Simulation summary

| Compound | Symmetry | Theory | Enthalpy of formation [eV per atom] | experimental value |
|---|---|---|---|---|
| Nb2ZrC3 | P63/mmc | r2SCAN | -0.68 | - |
| In2ZnCsP3 | Ama2 | r2SCAN | -0.46 | - |
| MoWSi4 | P4/mmm | r2SCAN | -0.39 | - |
| Cu3YS3 | R-3 | r2SCAN | -1.01 | - |
| Ti5Mg13O12N6 | C2/m | r2SCAN | -2.58 | - |
| NbHfGaO6 | Pna21 | HSE06 | -2.81 | - |
| samarium monobismuthide | Fm-3m | r2SCAN | -1.19 | formation enthalpy -215.9 kJ/mol (powder, 300 K, direct isoperibolic reaction calorimetry) |
| Ag2Se | I4132 | r2SCAN | -0.13 | Ag2Se (P212121): formation enthalpy -9 kcal/mol (298 K) |
| ZnCu2Pt3H2 | P4/mmm | PBEsol | -0.18 | - |
| GeSi11C12 | P-4m2 | r2SCAN | -0.23 | - |
| Nb4Zr4Sr7O24 | R3 | PBEsol | -3.15 | - |
| Co2Na2GeO6 | C2/m | r2SCAN | -1.71 | - |
| defect chalcopyrite zinc indium telluride | - | r2SCAN+rVV10 | -0.47 | - |
| HgCaSe2 | R-3m | r2SCAN | -1.13 | - |
| BaB2C8 | Cm | HSE06 | -0.18 | - |
| Bi3Ir2CoHf3 | Imm2 | r2SCAN | -0.56 | - |
| bismuth pyrotitanate | P32 | r2SCAN | -2.41 | - |
| BeB6C | C2/m | r2SCAN | -0.19 | - |
| In3AsTe3 | Cm | r2SCAN+rVV10 | -0.39 | - |
| Ra3SiO | Pnma | r2SCAN | -1.20 | - |
| MnPaCSb | P4/nmm | r2SCAN | -0.48 | - |
| Al2Ga2Li5 | P-3m1 | PBEsol | -0.26 | - |
| Be2NiO3 | Cmc21 | r2SCAN | -2.26 | - |
| tetragonal dimolybdenum nitride | - | r2SCAN | -0.32 | formation enthalpy -69.61 kJ/mol, or -0.2405 eV/atom (powder, 298 K, combustion calorimetry) |